Computed values

crystal & symmetry & system & method & remark & IP [eV] & measured \\
\hline
aluminium nitride & - & ultrathin sheet & r²SCAN+D4 & - & 5.55 & - \\
trigonal ordered Mg$_{0.5}$Zn$_{0.5}$O(11-20) surface & P3m1, no. 156 & 6.6 Å thin film & PBE+D3(BJ) & - & 5.80 & - \\
LiInO2 & I41/amd & (001) surface, 7.0 Å film & DFT-PBE & - & 5.27 & - \\
monoclinic HfSn$_{3}$S$_{4}$Se$_{4}$ & Pm, no. 6 & ultrathin sheet, 1-layer-thick film & HSE06@PBE & doubtful & 6.48 & - \\
rhombohedral Ga$_{2}$NP(11-20) surface & R3m, no. 160 & 7.0 Å thin film & PBE+D3(BJ) & - & 5.28 & - \\
BaHfTe3 & Pnma & (100) surface, 8.0 Å film & DFT-PBEsol & - & 5.45 & - \\
3R-copper indium oxide(11-20) surface & - & 8.4 Å thin film & DFT-r2SCAN & - & 4.47 & - \\
rhombohedral Sn$_{2}$CGe(11-20) surface & R3m, no. 160 & 6.0 Å thin film & DFT-PBEsol & - & 4.34 & - \\
rhombohedral dibismuth tritelluride & R-3m, no. 166 & ultrathin sheet, 1-layer-thick film & r²SCAN+D3(BJ) & - & 5.58 & Bi2Te3 (R-3m): ionisation energy = 5.3 eV (photoemission threshold) \\
NaCl-type lithium iodide(110) surface & - & 8.5 Å thin film & DFT-PBE & - & 6.00 & LiI (Fm-3m): ionisation energy = 7.3 eV (photoemission threshold) \\
Sn2ZnO3 & P21/m & sheet, 2 layers & HSE06@PBE & - & 4.81 & - \\
orthorhombic In$_{3}$NAs$_{2}$(100) surface & Imm2, no. 44 & 6.0 Å thin film & DFT-PBEsol & - & 5.02 & - \\
orthorhombic diindium pentatelluride & Cmc2$_{1}$, no. 36 & ultrathin sheet, 2 monolayers & PBE+D3(BJ) & - & 4.94 & - \\
GaSb & - & (110) film, about 9 Å thick, with As for the outermost Sb & HSE06@PBE & - & 5.01 & - \\
hexagonal tripotassium phosphide(10-11) surface & P6$_{3}$/mmc, no. 194 & 8.9 Å thin film & DFT-PBE & - & 2.15 & - \\
α-germanium(II) sulfide & - & ultrathin sheet, 1-layer-thick film & HSE06@PBE & - & 5.41 & GeS (orthorhombic (GeS-type, Pnma)): ionisation energy = 5.7 eV (photoemission) \\